Computed values

Crystal & Space group & Theory & a-axis lattice constant [Å] & Unit-cell parameter c [Å] & Density [g cm⁻³] & avg. NN distance rNN [Å] & Minimum interatomic distance [Å] & expt. \\
\hline
PtTe & R-3m & GGA-PBE & 4.004 & 20.51 & 11.29 & 2.620 & 2.620 & a = 3.961, c = 19.815 Å (ZrCl-type rhombohedral, 200 K, hexagonal setting, single crystal x-ray diffraction) \\